Calculated properties

We ran r2SCAN on KB2C6 [#38] and found that its calculated E_gap is 0.00 eV. We ran optB88-vdW on Ba3ZrTi2O9 [#123] (+1.5% shear, axes [110] and [001]) and found that its calculated E_gap is 1.77 eV. We ran PBEsol on Zr4CN3 [#166] (-1.2% biaxial strain parallel to (0001)) and found that its calculated E_gap is 0.00 eV. When CdCl2-type manganous chloride is calculated with HSE03 (remark: not the ground state), the calculated E_gap is 4.17 eV. When Zn3H4O5 [#164] is calculated with rev-vdW-DF2, the calculated E_gap is 1.75 eV. When GaAlSb2 [#8] is calculated with r²SCANh, the calculated E_gap is 1.03 eV. When HfZrSe4 [#166] (+1% biaxial strain parallel to (0001)) is calculated with PBE, the calculated E_gap is 0.00 eV. We ran GFN1-xTB (tight binding) on TiMo2ReS8 [Pmm2] (-0.5% biaxial strain in the (010) plane) and found that its calculated E_gap is 0.00 eV. We ran rSCAN on CoZnTe2 [#164] (ε_[11-20] = +0.75%, uniaxial) and found that its calculated E_gap is 0.00 eV. We ran PBE0 on InAlPAs [#25] ((001) plane strained biaxially by +2.4%, remaining dimensions unchanged) and found that its calculated E_gap is 1.97 eV. When WSTe [#160] is calculated with SCAN, the calculated E_gap is 0.64 eV. When HgIn2Se4 [Aem2] is calculated with PBEsol, the calculated E_gap is 0.23 eV. Experiment gives HgIn2Se4 (I-4) a band gap of 1.58 eV (experimental column of Table 2). When InGa4AlAs6 [P3m1] is calculated with r²SCANh, the calculated E_gap is 1.05 eV. When ScGa2AlO6 [#146] (-2.25% biaxial strain parallel to (0001)) is calculated with MS2, the calculated E_gap is 4.79 eV. We ran PBEsol on In5P4As [#82] and found that its calculated E_gap is 0.37 eV. We ran rev-vdW-DF2 on NiSBr [#59] and found that its calculated E_gap is 0.00 eV.